{"compound": "elpasolite cesium sodium iron chloride", "system": "on the r2SCAN+U+rVV10 structure", "experiment": "band gap 2.48 eV (cubic ordered double perovskite, single crystal, 90 K, optical absorption)", "method": "PBE0", "calculated band gap [eV]": 3.87}
{"compound": "NaOsO3", "space_group": "Pnma", "experiment": "a = 5.384, b = 7.58, c = 5.328 Å (synchrotron powder XRD, on the paper's own axes)", "method": "revTPSS", "lattice constant a [Å]": 5.399, "lattice constant b [Å]": 7.595, "lattice constant c [Å]": 5.348}
{"compound": "Ag", "space_group": "Fm-3m", "experiment": "shear modulus 30.3 GPa (293 K, isotropic aggregate), Young's modulus 80 GPa (fcc), Poisson's ratio 0.367 (fcc), C11 124 GPa (A1, single crystal, 298 K, adiabatic), C12 93 GPa (single crystal, 300 K)", "method": "optB88-vdW", "isotropic shear modulus [GPa]": 27.1, "isotropic Young's modulus [GPa]": 74.3, "isotropic Poisson's ratio": 0.373, "elastic constant C11 [GPa]": 117, "elastic constant C12 [GPa]": 87.5, "elastic constant C13 [GPa]": 87.5}
{"compound": "BaTm2ZnO5", "space_group": "Pnma", "method": "DFT-r2SCAN", "remark": "of the electrons alone, at long wavelengths", "birefringence": 0.0169}